Calculated properties

DFT-HSE06 run on NaRhSe2 (#160), in the unit cell of AgRhSe2 finished: computed energy gap = 1.7 eV
vdW-DF2 run on NOClF4 (#108), external pressure of 3 GPa finished: computed direct gap E_g,dir = 2.094 eV
DFT-HSE06 run on SrCuSi3 (#107) finished: computed energy gap = 0.0 eV
HISS+SOC run on TiTaNi2Si2 (#38) finished: computed energy gap = 0.0 eV
SevenNet-0 (machine-learned potential) run on Ti3Zn2Al (P4/mmm) finished: elastic tensor component C44 = 38.18 GPa, Poisson's ratio ν_H in the Hill approximation = 0.401
WC run on BeZnSi2As4 (#121) finished: computed energy gap = 0.4 eV
MACE-MPA-0+D3(BJ) (machine-learned potential) run on CsRbK2Au2Bi2 (#6) finished: K_0 = 18 GPa
DFT-r2SCAN run on CoPt2Fe2 (#107) (remark: without LO-TO splitting) finished: highest phonon wavenumber at q = 0 (without LO–TO splitting) = 290 cm-1
DFT-r2SCAN run on Sc3Ru2Cu (#65) finished: ΔE_f = -0.6 eV/atom
TASK run on LiO (#187) finished: computed direct gap E_g,dir = 3.436 eV; vs measured: LiO (P63/mmc): optical gap = 3.0 eV (powder, 295 K, UV/Vis diffuse reflectance)
DFT-r2SCAN run on CuAl2-type FeGe2 finished: minimum optical phonon frequency ω_min at the Γ point (imaginary modes negative) = 130.6 cm-1
HSE06+D3(BJ) run on P2Te2S (#166) finished: harmonic mean of the directional hole effective masses = 0.194 m_0, isotropic shear modulus μ (Hill approximation) = 40.57 GPa, Young's modulus (Voigt–Reuss–Hill average) = 96.92 GPa, elastic tensor component C11 = 153.8 GPa, elastic tensor component C12 = 25.10 GPa, elastic tensor component C13 = 22.70 GPa